| Formula | Space group | System | Functional | Remark | Result | measured |
|---|---|---|---|---|---|---|
| MgGe2TeO6 | Fm-3m | - | SevenNet-l3i5 (machine-learned potential) | - | average volume per atom 11.9 Å³ per atom | - |
| tetragonal CaCdO$_{2}$ | P4/mmm, no. 123 | - | LAK | without LO-TO splitting | top zone-centre optical mode 413 cm-1 | - |
| cubic double perovskite Sr$_{2}$AlSbO$_{6}$ | - | +2.25% uniaxial strain along [110] | PBE | - | static ε$_{r}$ 23.0 | - |
| monoclinic Ca$_{4}$GeN$_{4}$ | P2$_{1}$/c, no. 14 | - | PBEsol | doubtful | harmonic average of the effective mass of holes over crystal directions 1.160 m_0 | - |
| rhombohedral ordered MgS$_{0.5}$Se$_{0.5}$ | R$\bar{3}$m, no. 166 | +1.2% biaxial strain in the (11-20) plane | PBEsol+D3(BJ) | without LO-TO splitting | top zone-centre optical mode 356 cm-1 | - |
| hexagonal HfNbN$_{2}$ | P$\bar{6}$m2, no. 187 | - | PBE | - | average volume per atom 11.2 Å³ per atom | - |
| orthorhombic TiTaCo$_{2}$Al$_{8}$ | Imm2, no. 44 | +3% biaxial strain in the (001) plane, other dimensions held | PBEsol | - | calculated energy gap 0.00 eV | - |
| MnZrO3 | R3c | - | MACE-MPA-0 (machine-learned potential) | not the ground state | stiffness matrix element C44 55.02 GPa; ω$_{max}$(Γ) of the simulation cell 691.4 cm-1; VRH Poisson's ratio 0.341; isotropic aggregate V$_{P}$ 6.952 km/s; shear sound speed (polycrystalline) 3.416 km/s; θ$_{D}$ from the mean sound velocity 485.0 K | - |
| tetragonal B$_{3}$P$_{2}$As | I$\bar{4}$m2, no. 119 | -0.5% uniaxial strain along [100] | LDA | doubtful | electron effective mass 0.33 m_0 | - |
| orthorhombic In$_{2}$AlAs$_{3}$ | Imm2, no. 44 | on the lattice of In2AlP3 | PBE0@PBE | - | calculated energy gap 2.31 eV | - |
| orthorhombic hafnium silicate | Cmmm, no. 65 | - | LDA | doubtful: it includes the strain energy of another functional's geometry | heat of formation -3.36 eV per atom | HfSiO4 (I41/amd): formation enthalpy -2050 kJ/mol (powder, 298 K, drop solution calorimetry) |
| orthorhombic MoFe$_{2}$B$_{4}$ | Immm, no. 71 | - | LAK | doubtful: the run may have ended in a false, metastable or unconverged electronic or spin state | magnetization M 0.49 μB per atom | - |
| Sn2CdSeTe2 | P3m1 | - | rSCAN | doubtful | density of states N(E) averaged over approximately E$_{F}$ ± 0.2 eV 0.030 states/eV per atom | - |
| rhombohedral aluminum carbide | R$\bar{3}$m, no. 166 | +1.5% biaxial strain in the (0001) plane | r2SCAN | - | average volume per atom 11.7 Å³ per atom | unstrained Al4C3 (R-3m): volume 11.42 Å³/atom (diffraction) |
| cubic ordered Ta$_{0.5}$Nb$_{0.5}$W | F$\bar{4}$3m, no. 216 | - | PBE+SOC | - | average volume per atom 16.9 Å³ per atom | - |
| Ta2V3C5 | P-6m2 | on the lattice of Ta2Nb3C5 | revTPSS | - | magnetization M 0.29 μB per atom | - |
| CdGeNP | P3m1 | at 2 GPa | PBE | - | average volume per atom 18.3 Å³ per atom | - |
| tetragonal LaPdGa$_{6}$ | P4/mmm, no. 123 | -3.6% biaxial strain in the (110) plane, other dimensions held | PBE | - | average nearest-neighbor distance ⟨d$_{NN}$⟩ 2.593 Å; distance from palladium to the closest atom in its first coordination shell 2.549 Å; distance from Pd to its farthest first-shell neighbor 2.549 Å | - |
| SiCO4 | C2221 | -3.6% uniaxial strain along [001], other dimensions held | PBEsol | - | harmonic average of the effective mass of holes over crystal directions 1.843 m_0; ΔE vs. the undeformed cell 5.098 meV/atom; applied uniaxial stress (σ > 0 for tension) -3.856 GPa | - |
| rutile HfO2 | P42/mnm | +1.2% uniaxial strain along [100] | PBEsol | - | calculated minimum direct band gap 3.872 eV | unstrained HfO2 (monoclinic, P21/c): smallest direct gap 5.61 eV (powder, 300 K, diffuse reflectance) |
| Ba2H3NSe6 | P-62m | - | PBE | - | calculated minimum direct band gap 0.601 eV | - |
| rhombohedral Zr$_{4}$C$_{3}$N | R$\bar{3}$m, no. 166 | - | PBE | doubtful: it includes the strain energy of another functional's geometry | heat of formation -1.16 eV per atom | - |
| orthorhombic BaSrZrTiO$_{6}$ | Pmmm, no. 47 | at 2 GPa | PBE | - | cell parameter a 4.103 Å; b-axis lattice constant 5.754 Å; lattice parameter c 5.759 Å; ρ 5.619 g/cc; average nearest-neighbor distance ⟨d$_{NN}$⟩ 2.176 Å; distance from titanium to the closest atom in its first coordination shell 1.972 Å | - |
| monoclinic Sc$_{5}$InN$_{6}$ | P2/m, no. 10 | +2.4% biaxial strain in the (001) plane | HSE06 | - | calculated minimum direct band gap 1.456 eV | - |
| cubic barium titanate | Pm$\bar{3}$m, no. 221 | +3.6% shear strain between [110] and [001] | rigid-ion Morse (force field) | - | ΔE vs. the undeformed cell 6.773 meV/atom; shear stress τ 4.702 GPa | - |
| In2GaSb3 | P3m1 | - | SevenNet-l3i5 (machine-learned potential) | - | heat of formation -0.11 eV per atom | - |
| WTi2ReS8 | P-6m2 | - | r2SCAN | doubtful: the average over energy may be far from the value at the Fermi level itself, and can even change the other way | density of states N(E) averaged over approximately E$_{F}$ ± 0.4 eV 0.322 states/eV per atom | - |
| cubic lead selenide | Pm$\bar{3}$m, no. 221 | - | r2SCAN | doubtful | density of states N(E) averaged over approximately E$_{F}$ ± 0.2 eV 0.271 states/eV per atom | - |
| rhombohedral magnesium metagermanate | R32, no. 155 | -2.4% biaxial strain in the (0001) plane | PBEsol | - | out-of-plane strain normal to (0001) 1.436 % | - |
| tetragonal PNbS$_{4}$ | I$\bar{4}$, no. 82 | +1% biaxial strain in the (001) plane | PBE | - | wavenumber of the lowest-lying optical phonon at the Brillouin zone centre (negative if imaginary) 96.11 cm-1 | - |
| trigonal Ge$_{3}$S$_{4}$Se$_{2}$ | P$\bar{3}$m1, no. 164 | - | PBE+D3(BJ) | - | ρ 4.583 g/cc; average nearest-neighbor distance ⟨d$_{NN}$⟩ 2.457 Å; cell parameter a 3.470 Å; lattice parameter c 17.51 Å; avg. NN distance at the Ge site (6 neighbors) 2.468 Å | - |
| hexagonal La$_{2}$NF$_{2}$Br | P$\bar{6}$m2, no. 187 | - | PET-MAD-S 1.6 (machine-learned potential) | - | heat of formation -3.07 eV per atom | - |